crystal  space group  case  theory  remark  result  experimental value
rubidium bismuth indium chloride RbBiIn₂Cl₆  R3  -  r²SCAN  doubtful: it relaxed to a cell whose proportions differ from the given one's by over 8%  volume 34 Å³ per atom  -
magnesium mercury zinc telluride MgHg₃ZnTe₅  R3m  -  r²SCAN+SOC  -  volume 34 Å³ per atom  -
strontium aluminum oxide SrAl₄O₇  C2/c  +2% equibiaxial strain in (001), other strain components zero  r²SCAN  -  energy relative to the unstrained cell 8.241 meV/atom; mean in-plane stress, positive in tension 4.803 GPa  -
aluminum rhodium nickel carbide AlRh₂NiC  P4/mmm  -  LDA  -  volume 12 Å³ per atom  -
yttrium aluminum hydride YAlH₆  R3̄m  -  GGA-PBEsol  -  volume 8 Å³ per atom  -
indium aluminum oxide InAlO₃  R3̄  -  LDA  -  hole mass (harmonic mean over directions) 2.113 m_e  -
Ga3AlNAs3  Pmm2  -  SCAN  doubtful: the gap is so narrow that the bands may be crossed or inverted  calculated band gap 0.1 eV  -
Ag2HgSnS2TeSe  P1  -  HSE06  -  volume 28 Å³ per atom  -
SnSi₃C₂Ge₂  Pmm2  -  GGA-PBEsol  -  lowest optical phonon at the zone centre (negative if imaginary) 53.38 cm⁻¹  -
Nowotny–Juza LiZnAs  -  +1% [110] uniaxial strain  PBEsol on HSE06 bands + SOC  -  electron mobility at 300 K (mean over directions) 1225 cm²/(V s); electron mobility at 300 K (along the stress) 1248 cm²/(V s); electron mobility at 300 K (across the stress, on average) 1213 cm²/(V s); hole mobility at 300 K (mean over directions) 206.7 cm²/(V s); hole mobility at 300 K (along the stress) 154.7 cm²/(V s); hole mobility at 300 K (across the stress, on average) 232.7 cm²/(V s)  LiZnAs (F-43m): hole mobility 30 cm²/(V s) (1e+17 carriers per cm³, 295 K, Hall mobility, Hall effect); unstrained LiZnAs (F-43m): electron mobility 4.8 cm²/(V s)
Mg₂Cd₃S₃Te₂  R3m  -1.6% [112̄0] uniaxial strain  PET-OMat-S+D3(BJ) (machine-learned potential)  -  volume 28 Å³ per atom  -
YCo2GeAs  Fmm2  -  GGA-PBEsol  -  density of states within about 0.4 eV of the Fermi level 0.664 states/eV per atom; spin polarisation near the Fermi level 14.83 %; highest zone-centre vibration of the computed cell 301.8 cm⁻¹; largest spin moment on one atom 0.571 μB  -
Ba2ZnCd  P4/mmm  -  PET-OMat-S (machine-learned potential)  -  formation energy -0.2 eV per atom  -
Bi₃SbSi₂O₁₀  P1  -  GGA-PBEsol  doubtful: the cell and its end members may not have kept one structure  energy of mixing from Bi2SiO5 and Sb2SiO5 in the Cmc21 structure 1.551 meV/atom  -
TbRu2B2  I4/mmm  -  GGA-PBEsol  -  bulk modulus 77 GPa  -
ordered Zr₀.₂₅Ti₀.₇₅C  Pmmm  -  GGA-PBEsol  -  density of states within about 0.2 eV of the Fermi level 0.157 states/eV per atom  -
B11 TiAg  P4/nmm  -  MACE-MPA-0 (machine-learned potential)  -  volume 18 Å³ per atom  TiAg (P4/mmm): volume 17.17 Å³/atom (diffraction)
TaPd₂ intermetallic  Immm  -  LDA  -  mean Fermi velocity 5.492 10⁵ m/s  -
silver aluminum oxide AgAlO₂  P6₃/mmc  -  GGA-PBEsol  -  mean lattice thermal conductivity at 300 K 42.12 W/(m K); lattice thermal conductivity across the c axis at 300 K 46.22 W/(m K); lattice thermal conductivity along the c axis at 300 K 33.92 W/(m K); mean lattice thermal conductivity at 300 K with a single isotope of each element 42.65 W/(m K)  -
InGa₂Te₂Se  Cm  -  rVV10  -  hole mass (harmonic mean over directions) 0.339 m_e; shear modulus (Hill average) 11.93 GPa; Young's modulus (Hill average) 30.66 GPa; Poisson's ratio (Hill average) 0.285  -
ordered ScSb₀.₂P₀.₈  Immm  -  PET-OMAD-S (machine-learned potential)  -  shear modulus (Hill average) 56.69 GPa; Young's modulus (Hill average) 141.5 GPa; Poisson's ratio (Hill average) 0.248; longitudinal speed of sound in a polycrystal 6.466 km/s; transverse speed of sound in a polycrystal 3.744 km/s; elastic Debye temperature 461.1 K  -
lanthanum vanadium oxide LaVO₄  Pban  -  GGA-PBEsol  -  calculated band gap 2.5 eV  LaVO4 (monoclinic monazite, P21/c): band gap 3.5 eV (powder)
Cd₅STe₃Se  P1  -  r²SCAN  -  formation energy -0.6 eV per atom  -
scandium aluminum silicide ScAl₂Si₂  P3̄m1  -  r²SCAN  -  density of states within about 0.2 eV of the Fermi level 0.344 states/eV per atom; Drude plasma energy (mean over directions) 4.541 eV; Drude plasma energy (in the basal plane) 5.476 eV; Drude plasma energy (along c) 1.375 eV; resistivity times mean free path, ρλ (mean over directions) 17.00 10⁻¹⁶ Ω m²; resistivity times mean free path, ρλ (in the basal plane) 11.84 10⁻¹⁶ Ω m²  -
iridium indium boride Ir₂In₂B  Immm  -  MACE-MPA-0 (machine-learned potential)  -  formation energy -0.2 eV per atom  -
hafnium telluride HfTe  P6₃mc  -  optB88-vdW  -  formation energy -0.3 eV per atom  -
copper cadmium gallium selenide CuCd₂GaSe₄  I4̄2m  -  HISS+SOC  -  calculated smallest direct gap 1.758 eV  -
BeZn₃S₂Se₂  R3m  -  SG4  -  mean electronic relative permittivity 6.416; long-wavelength refractive index (mean over directions) 2.533; birefringence (extraordinary less ordinary index) 0.010  -
SrMg2O3  Immm  -  LDA  -  formation energy -3.1 eV per atom  -
CaMn2Bi2  P21/m  -  r²SCAN  not the ground state; doubtful; without LO-TO splitting  highest zone-center phonon frequency 201 cm⁻¹  -
scandium gold oxide ScAuO₂  P6₃/mmc  +1% (0001) biaxial strain  GGA-PBEsol  -  lattice constant a 3.245 Å; lattice constant c 12.05 Å; density 8.276 g/cm³; mean distance to the nearest neighbour 2.053 Å; shortest distance from Au to its first shell of neighbours 2.033 Å; longest distance from Au to its first shell of neighbours 2.033 Å  -
copper silver gallium bromide CuAgGa₂Br₈  C2  -  HSE06  -  volume 35 Å³ per atom  -